Simulation summary

We ran LDA on Na8Se3O (No. 221) (remark: doubtful: the cell and its end members may not have kept one structure) and found that its ΔH_mix relative to Na2O (Fm-3m) and Na2Se (Fm-3m) is 70.75 meV/atom. When HfIn2Ga (I-4m2) is calculated with HSE06, the bulk modulus B_0 is 91 GPa. We ran PET-MAD-S 1.6 (machine-learned potential) on Mg3Te2S (Cc) (-0.75% biaxial strain in the (001) plane) and found that its strain energy is 0.856 meV/atom and its ⟨σ_∥⟩ (tension positive) is -0.618 GPa. We ran LDA on PbGeS2Se2 (No. 12) and found that its calculated E_g is 0.0 eV. When Sr2SnO3F2 (P4/nmm) is calculated with PBEsol+U, the calculated E_g is 1.6 eV. When Pt2CuGa (No. 139) is calculated with HSE06, the density of electronic states g(E) within roughly 0.2 eV on either side of the Fermi level is 0.196 states/eV per atom and the average electron speed at the Fermi level is 12.29 10⁵ m/s. When Na3ZnF6 (No. 12) is calculated with r2SCAN, the bulk modulus B_0 is 52 GPa. We ran PBEsol on BiGaO3 (No. 54) (-1.2% strain applied along the [001] axis) and found that its calculated E_g is 1.8 eV. When β-Ta2N is calculated with PBEsol, the volume is 13 Å³/atom. When Re5Ga (Cmmm) (-1.5% biaxial strain in the (100) plane) is calculated with r2SCAN, the lowest zone-center optical phonon frequency (negative if imaginary) is 80.44 cm-1. When YCu5Te (No. 123) is calculated with HISS, the calculated E_g is 0.0 eV. When TiNb2N3 (No. 8) is calculated with HISS, the density of electronic states g(E) within roughly 0.2 eV on either side of the Fermi level is 0.472 states/eV per atom. When MoTaSe4 (P-6m2) is calculated with HSE06+D3(BJ) (remark: without LO-TO splitting), the maximum zone-center phonon frequency (no LO-TO splitting) is 365 cm-1. We ran BEEF-vdW on ScRh2Cu (No. 123) and found that its volume is 15 Å³/atom. When cuprite (Cu2O) (applied [110]–[001] shear of +3%) is calculated with r2SCAN (remark: without LO-TO splitting), the maximum zone-center phonon frequency (no LO-TO splitting) is 650 cm-1. In experiments on unstrained Cu2O (cuprite, Pn-3m), the highest zone-centre phonon is 605 cm⁻¹ (single crystal, infrared reflectance with Kramers-Kronig transformation). We ran r2SCAN on BaCrNiAs2 (No. 119) (remark: doubtful; without LO-TO splitting) and found that its maximum zone-center phonon frequency (no LO-TO splitting) is 284 cm-1.